Calculated properties

compound; symmetry; functional; volume per atom [Å3/atom]; experimental value
barium silver arsenide BaAg2As2; No. 139; PBEsol; 22.7; volume = 23.02 Å³/atom (295 K, diffraction)
hcp La; No. 194; r2SCAN; 38.0; La (Fm-3m): volume = 37.13 Å³/atom (diffraction)
AlIn5P3As3; No. 8; r2SCAN; 26.1; -
ordered GaTe0.5Se0.5; No. 164; PET-OMAD-S+D3(BJ) (machine-learned potential); 25.4; -
Ta3NbGe2Se2; C2; WC; 17.5; -
ThIrCd intermetallic; No. 189; PBEsol; 21.7; -
ordered Cs0.5Rb0.5O3Cl; No. 160; MACE-MPA-0 (machine-learned potential); 21.0; -
MgGeO3; No. 12; PBEsol; 10.9; MgGeO3 (C2/c): volume = 10.88 Å³/atom (293 K, diffraction)
hcp Zn; P63/mmc; MACE-MPA-0 (machine-learned potential); 15.2; volume = 15.21 Å³/atom (diffraction)
Ca2SeTe; R3m; PBEsol; 38.5; -
tetragonal SrZrO3; -; PBE; 14.2; SrZrO3 (Pnma): volume = 13.79 Å³/atom (diffraction)
WP2; Cmc21; PBEsol; 14.5; volume = 14.64 Å³/atom (diffraction)
Ga2AlAs2Sb; No. 8; PBE; 25.7; -
cubic SbNa3; -; PET-OMAD-S (machine-learned potential); 25.9; SbNa3 (P63/mmc): volume = 29.48 Å³/atom (diffraction)
Pb3C2Ge; No. 156; PBEsol; 22.3; -
Fe3CoPdNi intermetallic; No. 8; SevenNet-l3i5 (machine-learned potential); 12.3; -